First-principles data

[r²SCAN] Sr2ZnSb2 (Cmc21): lattice parameter a = 4.654 angstrom, cell length b = 17.52 angstrom, lattice parameter c = 7.941 angstrom
[GGA-PBEsol] TaV5Rh2 (P-4m2): lattice parameter a = 4.771 angstrom, lattice parameter c = 4.842 angstrom
[r²SCAN] PtAuGa2 (P-3m1), Ag-on-Au substitution (Ag_Au), site fraction 1/9: lattice parameter a = 3.921 angstrom, lattice parameter c = 5.394 angstrom, average distance from the impurity site to the 8 nearest atoms = 2.741 angstrom, ΔV_atom/V_atom = 0.114 %
[r²SCAN] HfPtSi (Pnma), Al substituting for Pt, 1 in 8: lattice parameter a = 6.537 angstrom, cell length b = 3.898 angstrom, lattice parameter c = 7.549 angstrom, average distance from the impurity site to the 12 nearest atoms = 2.819 angstrom, ΔV_atom/V_atom = 0.167 %
[r²SCAN] In6P2As3Sb (P1): lattice parameter a = 4.316 angstrom, cell length b = 7.510 angstrom, lattice parameter c = 11.46 angstrom
[r²SCAN] RuNiCu2Al4 (Amm2): lattice parameter a = 3.018 angstrom, cell length b = 5.751 angstrom, lattice parameter c = 11.69 angstrom
[r²SCAN] 2H-barium nickelate, Nb-on-Ni substitution (Nb_Ni), site fraction 1/6: lattice parameter a = 5.703 angstrom, lattice parameter c = 4.852 angstrom, average distance from the impurity site to the 6 nearest atoms = 1.991 angstrom, ΔV_atom/V_atom = 3.467 %
[r²SCAN] Hf12Al3Sn (P4/mmm): lattice parameter a = 4.321 angstrom, lattice parameter c = 17.56 angstrom
[r²SCAN] Cu2ZnSnSeTe3 (Cm): lattice parameter a = 8.490 angstrom, cell length b = 8.530 angstrom, lattice parameter c = 7.351 angstrom
[r²SCAN] D019 MoIr3, Si-on-Ir substitution (Si_Ir), site fraction 1/18: lattice parameter a = 5.495 angstrom, lattice parameter c = 4.387 angstrom, average distance from the impurity site to the 12 nearest atoms = 2.722 angstrom, ΔV_atom/V_atom = -0.250 %
[GGA-PBEsol] Cs2NaYCl6 (Fm-3m): lattice parameter a = 10.65 angstrom, volumetric mass density = 3.246 g/cc, average nearest-neighbour interatomic distance = 2.847 angstrom, Cs–neighbour distance averaged over the 12 closest atoms = 3.766 angstrom; vs lab value: a = 10.74 Å (diffraction)
[r2SCAN+D3(BJ)] Y2I3 (C2/m), Ti-on-Y substitution (Ti_Y) (9-fold site), site fraction 1/12: lattice parameter a = 18.70 angstrom, cell length b = 4.041 angstrom, lattice parameter c = 10.89 angstrom, average distance from the impurity site to the 9 nearest atoms = 3.297 angstrom, ΔV_atom/V_atom = -1.136 %
[GGA-PBEsol] Ir3Co4Ag (P2/m), Fe-on-Co substitution (Fe_Co) (site 1 of 3), site fraction 1/16: lattice parameter a = 4.516 angstrom, cell length b = 5.301 angstrom, lattice parameter c = 4.521 angstrom, average distance from the impurity site to the 12 nearest atoms = 2.637 angstrom, ΔV_atom/V_atom = 0.201 %
[r²SCAN] LiVN2 (I-42d), Ti substituting for V, 1 in 10: lattice parameter a = 4.641 angstrom, lattice parameter c = 8.444 angstrom, average distance from the impurity site to the 4 nearest atoms = 1.904 angstrom, ΔV_atom/V_atom = 1.126 %
[HSE] Lu2Si2O7 (lutetium pyrosilicate) (C2/m), Ag-on-Lu substitution (Ag_Lu), site fraction 1/6: lattice parameter a = 6.730 angstrom, cell length b = 8.836 angstrom, lattice parameter c = 4.730 angstrom, average distance from the impurity site to the 6 nearest atoms = 2.195 angstrom, ΔV_atom/V_atom = -0.862 %
[r²SCAN] Ir2PdZn4 (I4/mmm), Ag-on-Pd substitution (Ag_Pd), site fraction 1/4: lattice parameter a = 6.000 angstrom, lattice parameter c = 5.878 angstrom, average distance from the impurity site to the 8 nearest atoms = 2.623 angstrom, ΔV_atom/V_atom = 0.722 %
[r²SCAN] Ba2Ag2AsSb (P-6m2), Te substituting for As, 1 in 4: lattice parameter a = 4.791 angstrom, lattice parameter c = 9.209 angstrom, average distance from the impurity site to the 3 nearest atoms = 3.000 angstrom, ΔV_atom/V_atom = 2.153 %
[r²SCAN] NbW2MoCo8 (P3m1): lattice parameter a = 4.650 angstrom, lattice parameter c = 7.610 angstrom
[r²SCAN] BaRhGe3 (I4mm): lattice parameter a = 4.540 angstrom, lattice parameter c = 10.30 angstrom, volumetric mass density = 7.167 g/cc, average nearest-neighbour interatomic distance = 2.673 angstrom, shortest interatomic distance d_min = 2.501 angstrom; vs lab value: a = 4.524, c = 10.274 Å
[r²SCAN] Ti2Co3Ni4Al5 (P4mm): lattice parameter a = 2.816 angstrom, lattice parameter c = 21.15 angstrom
[r²SCAN] Ge8SSe2Te5 (Pm), Sb-on-Ge substitution (Sb_Ge) (site 8 of 8), site fraction 1/16: lattice parameter a = 9.948 angstrom, cell length b = 4.091 angstrom, lattice parameter c = 11.30 angstrom, average distance from the impurity site to the 6 nearest atoms = 3.077 angstrom, ΔV_atom/V_atom = 1.438 %
[r²SCAN] Sr3Ag3Zn8 (C2/m): lattice parameter a = 14.23 angstrom, cell length b = 9.411 angstrom, lattice parameter c = 4.506 angstrom
[HSE] BaYSe2H (P4/mmm): lattice parameter a = 5.542 angstrom, lattice parameter c = 4.291 angstrom, volumetric mass density = 4.853 g/cc, average nearest-neighbour interatomic distance = 2.668 angstrom, Se–neighbour distance averaged over the 2 closest atoms = 2.771 angstrom
[rev-vdW-DF2] RuAg2SOF4 (Cm) (remark: doubtful): lattice parameter a = 9.926 angstrom